Computed values

BiCuOS [P4/nmm], (102) surface, slab: large by BEEF-vdW, on RPBE's structures -> E_ads(H) from BEEF-vdW 0.43 eV, BEEF-vdW adsorption energy of CH₃ 0.67 eV, BEEF-vdW adsorption energy of H relative to that of CH₃ -0.24 eV
Co5Ga [C2/m] by r2SCAN -> atomic volume 11 Å^3/atom
LiNbO3-type PbNiO₃ by r2SCAN+U -> shear modulus G 69 GPa, modulus of elasticity 180 GPa
rock-salt ScSe [Fm-3m] by r2SCAN+rVV10 -> crystal density 5.11 g/cm^3, atomization energy per atom 5.29 eV/atom, Fermi-level density of states 0.585 per eV per atom
PbZrO4 [I41/a] by r2SCAN+rVV10 -> crystal density 8.32 g/cm^3, decomposition energy ΔEd (compound minus competing phases) 38 meV atom⁻¹, atomization energy per atom 5.79 eV/atom
TiPd₂Al₃ [P4/mmm], (110) surface by r2SCAN -> work function Φ 4.6 eV
Bi₂W₃O₁₀(TeO₃)₂ [C2/c], Nb atom occupying a Te lattice site (Nb_Te) by the study of a defect in HSE06 (in r2SCAN's lattice) -> HSE06 donor ionization energy 1.04 eV, HSE06 acceptor ionisation energy of the defect, measured from the top of the valence band 3.43 eV, HSE06 energy separation between the deepest defect level and the nearest band edge 1.04 eV
monoclinic Dy₂O₃ [C2/m], Br in an interstitial position (Brᵢ) by r2SCAN (remark: with the framework broken) -> binding energy of a single interstitial Br atom -4.11 eV
Sc₈Ni₂Ru [C2/m], (11-1) surface, non-spin-polarized by r2SCAN -> work function Φ 2.8 eV
Ta₂Pd₃ [I4/mmm] by r2SCAN -> bulk modulus 206 GPa
U2Ni2Sn [P4/mbm] by r2SCAN -> maximum local magnetic moment 2.00 Bohr magnetons, μ0M 0.00 T, absolute DOS spin polarization at EF 0.00 %, E(lowest non-FM order) − E(FM) -27 meV per magnetic atom
LiNi₆Si₄ [P-6m2], (10-12) surface, non-spin-polarized by r2SCAN -> surface energy per unit area 1.8 J m⁻²
SrNi2Ir3 [P6/mmm], (10-10) surface, no spin by r2SCAN -> surface energy per unit area 2.0 J m⁻²
PtCuZn2 [Pmmn] by r2SCAN -> calculated bandgap 0.0 eV
Ru4Al3B2 [P4/mmm], (110) surface by r2SCAN -> surface energy per unit area 2.3 J m⁻²
Co₂Ni [I4/mmm] by r2SCAN -> crystal density 9.13 g/cm^3, decomposition energy ΔEd (compound minus competing phases) 30 meV atom⁻¹, atomization energy per atom 4.69 eV/atom, Fermi-level density of states 0.78 per eV per atom
Ca₃Pt₂Zn [Pnma] by r2SCAN -> formation energy from the elements -0.8 eV/atom
Ca2CdAs2 [Cm] by r2SCAN+rVV10 -> atomic volume 25 Å^3/atom [observed: volume 25.00 Å³/atom (296 K, diffraction)]
SrCoAl₄ [Pmma], (001) surface, non-spin-polarized by r2SCAN -> work function Φ 2.4 eV
Ba2Ni2Ir [R-3m] by r2SCAN+rVV10 (remark: the magnetic order is undecided) -> maximum local magnetic moment 0.04 Bohr magnetons, μ0M 0.06 T, absolute DOS spin polarization at EF 19 %
calcite-type ScBO₃ by r2SCAN+U -> magnetization M 0.0 Bohr magnetons per atom
As₂Se₃ [R-3m], start: HSE06 by GW (G₀W₀@HSE06) -> calculated bandgap 0.6 eV [observed: As2Se3 (amorphous): optical gap 1.76 eV (300 K, liquid quenched)]
Ba3Y(BO3)3 [R-3] by r2SCAN -> self-trapped hole (STH) level above Ev 2.03 eV, self-trapping energy for holes 0.825 eV
SmCu4Ag [F-43m] by r2SCAN (remark: 4f moments left out) -> magnetization M 0.0 Bohr magnetons per atom
Sc5HfN6 [C2/m] by r2SCAN -> shear modulus G 177 GPa, modulus of elasticity 421 GPa
Co₂TaGa [Fm-3m], (331) surface by r2SCAN+rVV10 -> surface energy per unit area 3.1 J m⁻²
Co₃Ga₄(PO₄)₆ [P-1] by r2SCAN+U, with HSE06's ε∞ -> static relative permittivity 8
AgIn₂AsTe₂ [I-4m2] by HSE06 -> calculated minimum direct energy gap 0.47 eV, calculated fundamental gap including spin–orbit effects 0.27 eV
KTlCO3 [P-3m1], (0001) surface, sites: 1 by the study of adsorption in the RPA (on RPBE's orbitals and r2SCAN+rVV10's structures) -> ΔE_ads of H₂O at the RPA level -0.38 eV
LaIr7 [Fm-3m], (111) surface, slab: large by r2SCAN -> ΔE_ads(H₂O) at the r²SCAN level -0.75 eV, ΔE_ads(NH₃) at the r²SCAN level -1.23 eV, r2SCAN adsorption energy difference (H₂O minus NH₃) 0.48 eV
La2Co2Ge2C [C2/m], (001) surface by r2SCAN -> surface energy per unit area 0.8 J m⁻²
C2SO4F4 [P21/c] by DD-RSH-CAM -> calculated bandgap 11.1 eV